DFT results

[r²SCAN+rVV10] Tl3BiI6 (C2/m): theoretical bandgap = 0.74 eV
[PBE] Cs3TaTe4 (P-421c): theoretical bandgap = 1.64 eV
[HSE06] Tl2Ag2HfSe4 (C2/m): theoretical bandgap = 0.97 eV
[HSE06] AgCu2I3 (Cmme): theoretical bandgap = 2.59 eV
[HSE06] BaAg2GeS4 (I-42m): theoretical bandgap = 1.66 eV [observed: band gap 2.12 eV (tetragonal)]
[HSE06] ErCl3 (Pnma) (remark: 4f levels left out): theoretical bandgap = 5.50 eV
[HSEsol] CsTlCd2Br6 (Fm-3m): theoretical bandgap = 1.85 eV
[PBE] CeNi2 (Imma): theoretical bandgap = 0.00 eV [observed: CeNi2 (Laves, Fd-3m): band gap 0 eV (a metal, no gap)]
[HSE06] RbNa2Zn3As3 (P4/nmm): theoretical bandgap = 1.04 eV
[r²SCAN] Ca2VO4 (Cmce): theoretical bandgap = 0.00 eV
[HSE06] CsLaHf2S6 (P-31m): theoretical bandgap = 2.95 eV
[HSE06] Gd2S3 (Pnma): theoretical bandgap = 1.35 eV [observed: Gd2S3 (phase not stated): band gap 2.55 eV]
[r²SCAN+U] Fe2TiO4 (C2/m): theoretical bandgap = 1.86 eV [observed: Fe2TiO4 (Fd-3m): band gap 2.2 eV]
[HSE06] LiBN2H6 (P1): theoretical bandgap = 5.88 eV
[HSE06] NaCo3S5 (Cmcm): theoretical bandgap = 0.00 eV
[HSE06] BaZrSe3 (P-1): theoretical bandgap = 2.57 eV
[r²SCAN+D4] NH3Br (R3m): theoretical bandgap = 2.74 eV
[HSE06] CuMn2(HAsO4)2(OH)2 (P21/c): theoretical bandgap = 2.64 eV
[PBE] CrO(OH) (Pmn21): theoretical bandgap = 1.40 eV [observed: CrO(OH) (phase not stated): optical gap 3.0 eV (n-type inner layer of passive film on Cr, pH 8.5 buffer, photocurrent spectroscopy)]
[HSE06] ThGeO4 (I41/amd): theoretical bandgap = 5.82 eV
[r²SCAN+U] SrFeO3 (R-3m): theoretical bandgap = 0.00 eV [observed: SrFeO3 (Pm-3m): band gap 0.0 eV (film, ellipsometry)]
[PBEsol] CrThS3 (Pnma): theoretical bandgap = 0.00 eV
[r²SCAN] Ta3Os (P4/mmm): theoretical bandgap = 0.00 eV
[DD-r²SCANH with spin-orbit coupling] HfTiN2Cl2 (P21/m): theoretical bandgap = 2.58 eV